Computed values

Q: What does HSE06 give for the (110) surface of NaH (space group Fm-3m) (11.9 Å film)?
A: The calculated band gap is 3.74 eV.

Task: estimate the GGA-PBE result for a neutral Ti-site vacancy in BBeTi (space group #187) (24-atom cell).
Answer: DOS within ~0.4 eV of E$_F$ 0.488 states/eV per atom

Q: What does r2SCAN+rVV10 give for HfTiSi3Ge (space group Cm)?
A: The DOS within ~0.4 eV of E$_F$ is 0.272 states/eV per atom.

Task: estimate the HSE06 result for a 2D sheet of GeI$_2$LaY (space group #160) (2 layers) (remark: doubtful: the run may have ended in a false, metastable or unconverged electronic or spin state).
Answer: conduction band minimum below the vacuum level 4.13 eV

Q: What does GGA-PBE give for MoN$_2$Ta(10$\bar{1}$0) surface (space group #164) (5.0 Å film)?
A: The work function φ is 4.56 eV.

Task: estimate the PBE+D3(BJ) result for cuprite Cu$_2$O(1 1 1) surface (9.8 Å film).
Answer: conduction band minimum below the vacuum level 4.26 eV
Experiment gives Cu2O (cuprite, Pn-3m) an electron affinity of 3.2 eV.

Q: What does MACE-MPA-0 (machine-learned potential) give for CHfNNb(11$\bar{2}$0) surface (space group #160) (6.4 Å film)?
A: The γ$_{surf}$ is 2.55 J/m^2.

Q: What does GGA-PBE give for a neutral F interstitial in C$_3$Ge (space group #115) (32-atom cell, C-rich) (remark: doubtful)?
A: The formation enthalpy is 0.72 eV.

Task: estimate the GGA-PBE result for MnP-type TeZr.
Answer: V/N 24.8 Å3/atom
In the lab, it shows a volume of 24.20 Å³/atom (293 K, diffraction).

Q: What does mBJ give for InSb?
A: The calculated maximum gap around the Fermi energy is 0.292 eV and the calculated E$_{gap}$ (HOMO-LUMO) is 0.292 eV.
As measured, it has a band gap of 0.16 eV.

Q: What does GGA-PBEsol give for the (010) surface of Pt2In3Al (space group Cmmm) (12.5 Å film)?
A: The DOS within ~0.2 eV of E$_F$ is 0.529 states/eV per atom.

Q: What does HSE06@PBE give for the (100) surface of RbAuI3 (space group C2/m) (5.9 Å film)?
A: The calculated band gap is 1.37 eV.
When bulk RbAuI3 (distorted double perovskite, monoclinic, C2/m) is measured, the band gap is 1.11 eV (powder absorption spectroscopy).

Q: What does PW91 give for B2 AlNi(1 1 0) surface (8.2 Å film)?
A: The work function φ is 4.80 eV.
When it is measured, the work function is 4.81 eV (CsCl structure (B2), (110) face, photoemission low-energy cutoff).

Q: What does EAM (force field) give for AuPd(11$\bar{2}$0) surface (space group #187) (8.4 Å film)?
A: The γ$_{surf}$ is 1.42 J/m^2.

Q: What does PBEsol+D3(BJ) give for the neutral H self-interstitial in HNaO (space group #57) (24-atom cell, from the pure elements) (remark: doubtful: it includes the strain energy of another functional's geometry)?
A: The formation enthalpy is 2.08 eV.

Q: What does r²SCAN give for MgHgIn4S8 (space group F-43m)?
A: The enthalpy of formation is -0.87 eV per atom.

Q: What does HSE06@PBE give for AlInO$_3$(10$\bar{1}$0) surface (space group #194) (8.5 Å film)?
A: The IP is 6.95 eV.

Task: estimate the GGA-PBE result for a neutral P antisite on the Br site (2-fold site) in Br$_3$PSc$_2$ (space group #123) (24-atom cell).
Answer: DOS within ~0.4 eV of E$_F$ 0.342 states/eV per atom

Q: What does LDA give for AsGe$_{11}$Si$_4$ (space group #156) (far pair) (remark: doubtful: it includes the strain energy of another functional's geometry)?
A: The pair interaction energy (negative = attractive) is 0.035 eV.

Task: estimate the HSE03 result for ordered W$_{0.5}$Mo$_{0.5}$STe (space group #187).
Answer: calculated E$_{gap}$ (HOMO-LUMO) 0.000 eV

Task: estimate the PET-OMAD-S (machine-learned potential) result for PTa(1 1 0) surface (space group #109) (3.5 Å film).
Answer: γ$_{surf}$ 2.49 J/m^2

Q: What does GGA-PBE give for the (0001) surface of hexagonal-diamond Ge (space group P63/mmc) (16.8 Å film, hydrogen-capped)?
A: The distance between the slab's top and bottom atomic planes, not counting H is 14.12 Å and the closest contact distance among atoms other than hydrogen is 2.476 Å.

Q: What does SevenNet-l3i5 (machine-learned potential) give for F at the O position (site 3 of 4) in ordered Ba$_{0.5}$Sr$_{0.5}$TiO$_3$ (space group #99) (1 in 18)?
A: The substitution energy is -0.74 eV.

Q: What does GGA-PBE give for BGaSb$_2$ (space group #115)?
A: The calculated band gap is 0.00 eV.

Q: What does GFN1-xTB (tight binding) give for Sn at the Si position (site 1 of 6) in ordered Ge$_{0.625}$Si$_{0.375}$ (space group #156) (1 in 18)?
A: The calculated E$_{gap}$ (HOMO-LUMO) is 0.128 eV.

Task: estimate the PBE+D3(BJ) result for the (11-20) surface of GaAlSb2 (space group R3m) (8.8 Å film).
Answer: IP 4.69 eV

Task: estimate the GGA-PBE result for ordered W$_{0.5}$Mo$_{0.5}$(0 1 0) surface (space group #65) (6.7 Å film).
Answer: γ$_{surf}$ 3.10 J/m^2

Task: estimate the r²SCAN result for the (100) surface of W2Mo (space group C2/m) (14.3 Å film).
Answer: DOS within ~0.2 eV of E$_F$ 0.764 states/eV per atom

Q: What does vdW-DF2 give for L11 AgPt?
A: The DOS within ~0.4 eV of E$_F$ is 0.428 states/eV per atom.

Q: What does PBE+D3(BJ) give for the neutral Si self-interstitial in P$_2$Si (space group #55) (48-atom cell)?
A: The maximum atomic displacement in the host lattice is 0.287 Å.

Task: estimate the optB88-vdW result for scheelite GeO$_4$Zr(0 0 1) surface (5.3 Å film).
Answer: conduction band minimum below the vacuum level 3.87 eV

Task: estimate the PET-MAD-S 1.6 (machine-learned potential) result for ordered Sn$_{0.75}$Ge$_{0.25}$F$_2$ (space group #5).
Answer: incompressibility 15 GPa